Calculated properties

Cr5NiTe8 (P2/m) by HSE (remark: doubtful) → net magnetic moment 1.01 μB per atom
full-Heusler FeCo₂Ga by r2SCAN+rVV10 → net magnetic moment 1.28 μB per atom [experiment: saturation moment per atom 1.292 μB]